ScSb3Se3Te3 [Cm], 3 GPa | HSE06 | calculated smallest direct gap: 0.908 eV
AlN [Fm-3m] | PBEsol | cell volume per atom: 8.3 Å³ per atom; vs expt.: AlN (P63mc): volume 10.43 Å³/atom (diffraction)
rocksalt HfN [Fm-3m] | PBEsol | cell volume per atom: 11.4 Å³ per atom; vs expt.: volume 11.53 Å³/atom (diffraction)
MgZnO2 [P-4m2], -1% isotropic strain within the (001) plane | SevenNet-l3i5 (machine-learned potential) | cell volume per atom: 12.3 Å³ per atom
Cs2GeCl3I3 [R3m] | PBEsol | cell volume per atom: 36.7 Å³ per atom
In3Al3N4Sb2 [P3m1] | r2SCAN | calculated band gap: 0.00 eV
GaAlP2 [R3m], -4.5% biaxial strain in the (0001) plane | SevenNet-0 (machine-learned potential) | elastic strain energy: 42.03 meV/atom | average in-plane stress (σ_xx + σ_yy)/2 (tensile > 0): -7.452 GPa
bismutocolumbite (BiNbO4) | PET-OMat-S (machine-learned potential) | cell volume per atom: 14.6 Å³ per atom; vs expt.: volume 13.83 Å³/atom (diffraction)
Zr4HfN5 [R-3m] | LDA | cell volume per atom: 11.5 Å³ per atom
NaNbSe2 [P63/mmc], -1.2% biaxial strain in the (0001) plane | MACE-MPA-0 (machine-learned potential) | elastic strain energy: 3.491 meV/atom | average in-plane stress (σ_xx + σ_yy)/2 (tensile > 0): -2.243 GPa
Mo [Im-3m] | PBEsol | K_0: 280 GPa; vs expt.: bulk modulus 267 GPa
LuReNiAl [F-43m] | PBEsol | cell volume per atom: 15.4 Å³ per atom
MgHg5Se3Te3 [P3m1] | PBE+D3(BJ) | cell volume per atom: 32.2 Å³ per atom
HfZrNb2O8 [Pm] | PBE | calculated band gap: 0.00 eV
W2Mo2S7Te [P3m1], +0.75% isotropic strain within the (0001) plane | PBE+D3(BJ) | cell volume per atom: 18.3 Å³ per atom
In2SeS [P-6m2], -1.5% isotropic strain within the (0001) plane | PBEsol+D3(BJ) | calculated smallest direct gap: 0.668 eV
MoCoAl4 [R-3m] | PET-OMat-S (machine-learned potential) (remark: doubtful: it relaxed to a cell whose proportions differ from the given one's by over 8%) | E_f: 0.02 eV atom⁻¹
MnSiCO [Cm] | MACE-MPA-0 (machine-learned potential) | Voigt–Reuss–Hill shear modulus: 33.08 GPa | VRH Young's modulus: 93.10 GPa | polycrystalline Poisson's ratio ν (Hill average): 0.407 | longitudinal sound velocity v_l (polycrystalline): 7.381 km s⁻¹ | isotropic aggregate V_S: 2.923 km s⁻¹ | Debye characteristic temperature from elastic data: 431.9 K
Cd2Cl3Br [P3m1] | GLLB-SC | calculated smallest direct gap: 4.957 eV
BaPbZrNbO6 [P4mm], 5 GPa | r2SCAN | DOS near E_F (about ±0.2 eV): 0.257 states/eV per atom
HfCo3B2 [P6/mmm] | PBE | cell volume per atom: 10.2 Å³ per atom; vs expt.: volume 10.27 Å³/atom (diffraction)
Na2GeO3 [Cmc21] | GLLB-SC | electron effective mass: 0.55 m0
K2BiSbTe4 [C2/m] | PBEsol (remark: doubtful) | hole effective mass m_h* harmonically averaged over directions: 0.802 m0
RuFeNiAl [F-43m] | LDA | magnetization M: 0.98 Bohr magnetons per atom
WMo3SSe7, sheet, +1% biaxial strain in its plane | LAK (remark: doubtful) | conduction band minimum below the vacuum level: 4.27 eV
Sc5In2N7 [I4/mmm], -0.75% [001] uniaxial strain | PBE | cell volume per atom: 12.0 Å³ per atom
WMoO6, sheet, -1% uniaxial strain in its plane, at right angles to a shortest lattice vector | PBEsol | hole effective mass m_h* harmonically averaged over directions: 1.205 m0
HfZrN2 [P4/mmm] | PBE | minimum optical phonon frequency ω_min at the Γ point (imaginary modes negative): 171.7 cm⁻¹
Fe2GeSi [P21], at 1.5 GPa | MACE-MPA-0 (machine-learned potential) | cell volume per atom: 11.6 Å³ per atom
Mo4GaCP2 [P-3m1] | PBE | ρ: 7.725 g/cc | average nearest-neighbor distance ⟨d_NN⟩: 2.340 Å | lattice constant a: 3.173 Å | lattice parameter c: 13.00 Å | mean bond length between the Ga site and its 6 nearest neighbours: 2.786 Å
Ti3AlO6 [R3], on the lattice of Ti3GaO6 | PBE | DOS near E_F (about ±0.2 eV): 0.571 states/eV per atom | spin polarisation near the Fermi level: 23.52 % | highest spin moment of any atom: 0.580 Bohr magnetons
TaRuN2 [P63/mmc] | PBEsol | ρ: 12.65 g/cc | average nearest-neighbor distance ⟨d_NN⟩: 2.173 Å | lattice constant a: 2.934 Å | lattice parameter c: 10.92 Å | mean bond length between the Ta site and its 6 nearest neighbours: 2.170 Å